Calculated properties

the W-Al compound WAl$_{8}$ (space group I4/mmm, No. 139) (+2% biaxial strain in the (001) plane, other dimensions held) was studied in HSE06 hybrid DFT, where its computed electronic band gap equals 0.00 eV.

Within r2SCAN meta-GGA, the Ta-Nb-W-Co compound TaNbW$_{2}$Co$_{8}$ (space group P3m1, No. 156) (-3% uniaxial strain along [1-100]) is found to have a computed electronic band gap of 0.00 eV.

C10H8Br2I2Sb2Pt (space group P-1) was studied in r2SCAN+D3(BJ), where its computed electronic band gap equals 0.00 eV.

the Ag-Au-Ni-In compound AgAuNiIn (space group P3m1, No. 156) was studied in rev-vdW-DF2, where its computed electronic band gap equals 0.00 eV.

As measured, PtBi2 (Pa-3) has a band gap of 0 eV (a metal, no gap). Within rev-vdW-DF2, the Pt-Bi compound PtBi$_{2}$ (space group C2/m, No. 12) is found to have a computed electronic band gap of 0.00 eV.

the gallium aluminum carbide GaAl$_{2}$C (space group P6$_{3}$/mmc, No. 194) was studied in HSE06 hybrid DFT, where its computed electronic band gap equals 0.00 eV.

Within HSE06 hybrid DFT, Cu4S3Se (space group P-4m2) is found to have a computed electronic band gap of 0.00 eV.

Mg$_{3}$ZnHg$_{2}$S$_{4}$Se$_{2}$ (space group P1, No. 1) was studied in HSE06 hybrid DFT, where its computed electronic band gap equals 2.50 eV.

Within HSEsol, the sodium lanthanum titanium oxide NaLaTi$_{2}$O$_{6}$ (space group P4/mmm, No. 123) is found to have a computed electronic band gap of 3.35 eV.

Within HSE06 hybrid DFT, the indium aluminum nitride In$_{2}$AlN$_{3}$ (space group P-3m1, No. 164) is found to have a computed electronic band gap of 2.28 eV.

Within HSE06 hybrid DFT, Cu$_{2}$HgGeSeTe$_{3}$ (space group Cm, No. 8) (remark: doubtful) is found to have a computed electronic band gap of 0.31 eV.

Within DD-r2SCANH, the barium molybdenum selenide BaMoSe$_{4}$ (space group I4$_{1}$/a, No. 88) is found to have a computed electronic band gap of 1.40 eV.